Ti8Fe6IrPt [#139], -1% biaxial strain in the (110) plane | DFT-PBEsol | V/N 12.9 Å3/atom
Cu4Rh2NiAl7 [#12], on the lattice of Ru4Rh2NiAl7 | DFT (r2SCAN) | computed band-gap energy 0.00 eV
Zr4Pd5In [P4/mmm] | HISS | density of electronic states g(E) within roughly 0.2 eV on either side of the Fermi level 0.615 states/eV per atom
BeCu3Te4 [P-43m] | hybrid DFT (HSE06) | density of electronic states g(E) within roughly 0.2 eV on either side of the Fermi level 0.417 states/eV per atom | Voigt–Reuss–Hill shear modulus 11.84 GPa | E_VRH 33.23 GPa | C11 69.86 GPa | C12 51.15 GPa | C44 13.86 GPa
GeSiC [I-4m2], -1.5% biaxial strain in the (001) plane | GFN1-xTB (tight binding) | density of electronic states g(E) within roughly 0.2 eV on either side of the Fermi level 0.073 states/eV per atom | energy difference ΔE with respect to the unstrained lattice 5.203 meV atom⁻¹ | mean biaxial stress (tension positive) -3.529 GPa
Mo3Ga2 [P4/mbm] | DFT-PBEsol (remark: without LO-TO splitting) | ω_max(Γ) 332 cm-1
NbRh2Zn [#225] | LAK | density of electronic states g(E) within roughly 0.2 eV on either side of the Fermi level 0.699 states/eV per atom | mean Fermi velocity ⟨vF⟩ 3.000 10⁵ m/s
VNi5 [#65], -1.5% uniaxial strain along [001] | AM05 | density of electronic states g(E) within roughly 0.2 eV on either side of the Fermi level 1.108 states/eV per atom
Mg2GeSiP4 [#82] | DFT-PBEsol | reciprocal of the direction-averaged inverse hole effective mass 0.334 mₑ
Co4NiCu [P-6] | DFT (LDA) | formation enthalpy 0.07 eV per atom
K3WO4F [#215] | HSEsol | average electron effective mass 0.62 mₑ
Sr2LiAuIn4 [Amm2] | DFT (r2SCAN) | mass density 6.702 g/cm3 | avg. NN distance rNN 2.977 angstrom | cell length a 7.711 angstrom | unit-cell parameter b 4.791 angstrom | lattice parameter c 11.25 angstrom | mean distance between the lithium site and the 9 closest atoms 3.059 angstrom
C21H12OTe2 [#13] | DSH (remark: doubtful: the cells may differ in a second way, such as a distortion that only some of them made, so their differences needn't come from the stated change) | computed lowest direct band-gap energy E_dir 1.998 eV
Sr2LaRuO6 [#123] | DFT (r2SCAN) | formation enthalpy -2.34 eV per atom
germanium(IV) oxide (GeO2) [#12], +1% uniaxial strain along [001], other dimensions held | DFT (r2SCAN) | computed band-gap energy 4.36 eV; vs experimental value: unstrained GeO2 (rutile, P42/mnm): band gap = 4.68 eV (10 K, optical absorption)
Pd2AuTl [#131] | SCAN (remark: doubtful: it includes the strain energy of another functional's geometry) | formation enthalpy -0.14 eV per atom